[HSE06] ordered GaSe0.5S0.5, Bi dopant on a Se site in a sheet, site fraction 1/8: calculated width of the largest electronic gap close to EF = 1.458 eV, calculated E_LUMO − E_HOMO = 0.578 eV, total magnetization of the cell = 1 μ_B, largest on-site spin moment = 0.255 μ_B
[revTPSS] RbLi2F3 (space group I4/mmm), neutral F vacancy defect (4-fold site), 30 atoms per supercell: calculated width of the largest electronic gap close to EF = 5.503 eV, calculated E_LUMO − E_HOMO = 1.151 eV
[r2SCAN+rVV10] CaPb2Br6, neutral Br vacancy defect (next to 1 Ca and 2 Pb) in a sheet, 27 atoms per supercell: calculated width of the largest electronic gap close to EF = 1.986 eV, calculated E_LUMO − E_HOMO = 0.848 eV
[WC] InAl2P2Sb (space group Cm): calculated width of the largest electronic gap close to EF = 1.013 eV, calculated E_LUMO − E_HOMO = 1.013 eV
[PBEsol] CaC2N2S2 (space group P-1), In dopant on a Ca site, site fraction 1/6 (remark: doubtful: it relaxed to a cell whose proportions differ from the given one's by over 8%): calculated width of the largest electronic gap close to EF = 1.838 eV, calculated E_LUMO − E_HOMO = 0.000 eV
[HSEsol] NaAuS2O8 (space group P2_1/c), neutral O vacancy defect (site 2 of 4), 48 atoms per supercell (remark: doubtful): calculated width of the largest electronic gap close to EF = 3.071 eV
[HSE03] anhydrous magnesium sulfate (space group I-4), vanadium dopant on a S site, site fraction 1/4: calculated width of the largest electronic gap close to EF = 4.266 eV, calculated E_LUMO − E_HOMO = 0.701 eV, total magnetization of the cell = 1 μ_B, largest on-site spin moment = 0.264 μ_B
[RS-DDH] BaAlBO3F2 (space group P-62c), As dopant on an O site, site fraction 1/18 (remark: doubtful): calculated width of the largest electronic gap close to EF = 4.022 eV; vs expt.: undoped BaAlBO3F2 (P-62c): optical gap = 7.52 eV (UV absorption edge)
[HSE06] Sc2InAl3N6 (space group Pmm2), Hg dopant on an Al site (site 3 of 3), site fraction 1/12: calculated width of the largest electronic gap close to EF = 0.946 eV, calculated E_LUMO − E_HOMO = 0.946 eV, total magnetization of the cell = 1 μ_B, largest on-site spin moment = 0.185 μ_B
[HSE06] KPbP (space group P6_3mc), neutral K antisite on the Pb site, 24 atoms per supercell (remark: doubtful: a hybrid seldom loses a moment, so this one has probably kept a false state from its start): calculated width of the largest electronic gap close to EF = 0.729 eV, calculated E_LUMO − E_HOMO = 0.000 eV, total magnetization of the cell = 0.000 μ_B, largest on-site spin moment = 0.000 μ_B
[PBEsol] Mg2LaNbN4 (space group Pmn21): calculated width of the largest electronic gap close to EF = 2.322 eV, calculated E_LUMO − E_HOMO = 2.322 eV
[GW (G₀W₀@r2SCAN)] C2A (space group Ima2), Ge dopant on an Al site (4-fold site), site fraction 1/8 (remark: doubtful): calculated width of the largest electronic gap close to EF = 2.514 eV